First-principles data

DFT (PBEsol) gives the (11-20) W2CSi surface [No. 187] (film 5.9 angstroms in thickness) a density of states within about 0.2 eV of the Fermi level of 0.494 states/eV per atom. MACE-MPA-0 (machine-learned potential) predicts that intermetallic MnFeNi [No. 156] has a shear modulus (Hill average) of 74.08 GPa, a Young's modulus (Hill average) of 186.5 GPa, an elastic constant C11 of 245.1 GPa, an elastic constant C12 of 84.85 GPa, an elastic constant C13 of 49.30 GPa and an elastic constant C33 of 302.7 GPa. In experiments on MnFeNi (alloy, Fm-3m), the shear modulus is 76.1 GPa (293 K). SevenNet-l3i5 (machine-learned potential) predicts that P substituting for As in CdZnAs4 [F222] (1 in 16) has a substitution energy of -0.02 eV. DFT (PBE) predicts that Mn3Fe3Ge2 (manganese iron germanide) [No. 38] has a density of states within about 0.4 eV of the Fermi level of 0.893 states/eV per atom, a spin polarisation near the Fermi level of 9.45 % and a largest spin moment on one atom of 1.910 μB. DFT (PBE) predicts that LuInGaAlO6 [No. 8] (remark: doubtful: the cell and its end members may not have kept one structure) has an energy of mixing from In2GaAlO6 and Lu2GaAlO6 in the Cm structure of -5.029 meV/atom. revPBE gives the (100) surface of TaVO5 (tantalum vanadium oxide) [No. 31] (film 9.4 angstroms in thickness) an electron affinity of 4.63 eV. DFT (PBE) gives InGaS3 (indium gallium sulfide) [No. 8] a calculated widest gap near the Fermi level of 0.931 eV and a calculated gap between filled and empty levels of 0.931 eV. Experiment gives InGaS3 (P61) a band gap of 2.73 eV (imaging spectroscopic ellipsometry). DFT (PBE) predicts that the (110) surface of HfSnS4 [Imma] (10.4 Å film) has an electron affinity of 5.17 eV. PET-OMat-S (machine-learned potential) predicts that CoNiGeSi [No. 26] has a volume of 12.7 Å³ per atom. MACE-MPA-0 (machine-learned potential) predicts that ordered Na0.5Li0.5TaO3 [No. 146] has a formation energy of -2.81 eV per atom. PBE+D3(BJ) predicts that a sheet of MoReS4 [Pm] (4 layers) has a cleavage energy of 0.59 J/m². PBE+D3(BJ) gives a lithium substitutional on zinc in Mg2ZnO3 (magnesium zinc oxide) [No. 10] (1 in every 8 substituted) a calculated widest gap near the Fermi level of 3.029 eV and a calculated gap between filled and empty levels of 0.000 eV.